{"compound": "CaAl2B2O7", "space_group": "R32, rhombohedral", "method": "HISS", "theoretical largest gap near EF [eV]": 7.426, "theoretical HOMO-LUMO energy gap ΔEHL [eV]": 7.426}
{"compound": "Hg2Zn2SeTe3", "space_group": "P-4m2, tetragonal", "system": "substitutional vanadium on the Zn site, 1 out of 8", "method": "HISS", "theoretical largest gap near EF [eV]": 0.803, "theoretical HOMO-LUMO energy gap ΔEHL [eV]": 0.803, "net magnetic moment of the simulation cell (spin only) [Bohr magnetons]": 3, "largest atomic spin magnetic moment [Bohr magnetons]": 2.641}
{"compound": "Pb2AlTaO6", "space_group": "Fm-3m", "method": "HSE06", "theoretical largest gap near EF [eV]": 3.759, "theoretical HOMO-LUMO energy gap ΔEHL [eV]": 3.759}
{"compound": "Na3WO3F3", "space_group": "R3, rhombohedral", "system": "neutral antisite W on the Na sublattice (W_Na) (site 3 of 3), supercell of 30 atoms", "method": "LDA", "theoretical largest gap near EF [eV]": 2.095, "theoretical HOMO-LUMO energy gap ΔEHL [eV]": 0.000}
{"compound": "Ba3YSb3", "space_group": "C2/c", "system": "Hf substituting for Y, 1 in 4", "method": "HSE06", "theoretical largest gap near EF [eV]": 0.562, "theoretical HOMO-LUMO energy gap ΔEHL [eV]": 0.000}
{"compound": "Sr2PbO4-type Cd2SnO4", "system": "substitutional Br on the O site (Br_O) (5-fold site), 6.25% Br doping", "method": "HSE06", "theoretical largest gap near EF [eV]": 1.463, "theoretical HOMO-LUMO energy gap ΔEHL [eV]": 0.000}
{"compound": "Ga4AsSb3", "space_group": "Cm, monoclinic", "system": "neutral Ga vacancy (V_Ga) (site 1 of 6), supercell of 32 atoms", "method": "HSE06", "theoretical largest gap near EF [eV]": 0.402, "theoretical HOMO-LUMO energy gap ΔEHL [eV]": 0.000, "experimental value": "undoped GaAs0.25Sb0.75 (alloy, F-43m): band gap = 0.68 eV (polycrystal, 300 K, optical)"}
{"compound": "Ga2S2Se", "space_group": "I4_1md, tetragonal", "system": "neutral Ga vacancy (V_Ga), supercell of 40 atoms", "method": "evGW0@r2SCAN", "theoretical largest gap near EF [eV]": 2.258, "theoretical HOMO-LUMO energy gap ΔEHL [eV]": 2.258}
{"compound": "Na2ScCrO4", "space_group": "P2/m, monoclinic", "system": "substitutional Sn on the Cr site (Sn_Cr), 1 out of 4", "method": "r²SCAN", "remark": "doubtful", "theoretical largest gap near EF [eV]": 1.687}
{"compound": "Ga3Se2S", "space_group": "P3m1, trigonal", "system": "substitutional Te on the Se site (Te_Se) (site 4 of 4), 1 out of 12", "method": "HSE06+D3(BJ)", "theoretical largest gap near EF [eV]": 1.835, "theoretical HOMO-LUMO energy gap ΔEHL [eV]": 1.835}
{"compound": "Ba2AlTaO6", "space_group": "Fm-3m, cubic", "method": "HSE06", "theoretical largest gap near EF [eV]": 5.145, "theoretical HOMO-LUMO energy gap ΔEHL [eV]": 5.145}
{"compound": "ReOCl4", "space_group": "I4, tetragonal", "system": "substitutional N on the O site (N_O), 1 out of 5", "method": "HISS", "remark": "doubtful", "theoretical largest gap near EF [eV]": 1.661}
{"compound": "NiWO4", "space_group": "P2/c", "system": "Sb substituting for Ni, 1 in 4", "method": "HSEsol", "remark": "not the ground state", "theoretical largest gap near EF [eV]": 1.343, "theoretical HOMO-LUMO energy gap ΔEHL [eV]": 0.104, "net magnetic moment of the simulation cell (spin only) [Bohr magnetons]": 5, "largest atomic spin magnetic moment [Bohr magnetons]": 1.745, "experimental value": "undoped NiWO4 (monoclinic wolframite, P2/c): band gap = 3.0 eV (powder, 300 K, optical absorption)"}
{"compound": "anti-PbCl2-type Cs2S", "method": "DD-RSH-CAM", "theoretical largest gap near EF [eV]": 4.121, "theoretical HOMO-LUMO energy gap ΔEHL [eV]": 4.121}
{"compound": "Al7N4P3", "space_group": "Cm, monoclinic", "method": "r²SCAN", "theoretical largest gap near EF [eV]": 0.918, "theoretical HOMO-LUMO energy gap ΔEHL [eV]": 0.918}
{"compound": "MgGeAs2", "space_group": "I-42d, tetragonal", "system": "substitutional Si on the Ge site (Si_Ge), 1 out of 8", "method": "HSE06", "theoretical largest gap near EF [eV]": 1.611, "theoretical HOMO-LUMO energy gap ΔEHL [eV]": 1.611}
{"compound": "LiNbO2", "space_group": "P6_3/mmc, hexagonal", "system": "substitutional Co on the Nb site (Co_Nb), 5.56% Co doping", "method": "r2SCAN+rVV10", "theoretical largest gap near EF [eV]": 0.601, "theoretical HOMO-LUMO energy gap ΔEHL [eV]": 0.403}
{"compound": "Cs5H4Br", "space_group": "C2/m, monoclinic", "system": "neutral H vacancy (V_H) (site 1 of 2), supercell of 30 atoms", "method": "r²SCAN", "theoretical largest gap near EF [eV]": 2.286, "theoretical HOMO-LUMO energy gap ΔEHL [eV]": 0.891}
{"compound": "BaCaO2", "space_group": "Pnma, orthorhombic", "system": "substitutional Y on the Ba site (Y_Ba), 1 out of 8", "method": "r²SCAN", "theoretical largest gap near EF [eV]": 2.876, "theoretical HOMO-LUMO energy gap ΔEHL [eV]": 0.113}
{"compound": "Ca2MnSbO6", "space_group": "P2_1/m, monoclinic", "system": "substitutional Co on the Mn site (Co_Mn), 1 out of 4", "method": "HSE12s", "remark": "not the ground state; doubtful: the cell isn't fully relaxed", "theoretical largest gap near EF [eV]": 1.993, "theoretical HOMO-LUMO energy gap ΔEHL [eV]": 1.993, "net magnetic moment of the simulation cell (spin only) [Bohr magnetons]": 14, "largest atomic spin magnetic moment [Bohr magnetons]": 3.608}
{"compound": "YAlO3", "space_group": "R-3c, rhombohedral", "system": "neutral antisite Al on the Y sublattice (Al_Y), supercell of 40 atoms", "method": "r²SCAN", "theoretical largest gap near EF [eV]": 5.598, "theoretical HOMO-LUMO energy gap ΔEHL [eV]": 5.598}
{"compound": "thortveitite-type Lu2Si2O7", "system": "substitutional Ru on the Si site (Ru_Si), 1 out of 6", "method": "r2SCAN0", "theoretical largest gap near EF [eV]": 4.263, "theoretical HOMO-LUMO energy gap ΔEHL [eV]": 4.263, "experimental value": "undoped Lu2Si2O7 (C2/m): optical gap = 7.15 eV (10 K, exciton peak in synchrotron VUV luminescence excitation)"}
{"compound": "RbMgSbBr6", "space_group": "P312", "system": "Cl substituting for Br, 5.56% Cl", "method": "HSE06", "theoretical largest gap near EF [eV]": 3.797, "theoretical HOMO-LUMO energy gap ΔEHL [eV]": 3.797}
{"compound": "SrZrTeO6", "space_group": "P312, trigonal", "system": "neutral O vacancy (V_O), supercell of 27 atoms", "method": "HSE06", "theoretical largest gap near EF [eV]": 3.439, "theoretical HOMO-LUMO energy gap ΔEHL [eV]": 3.439}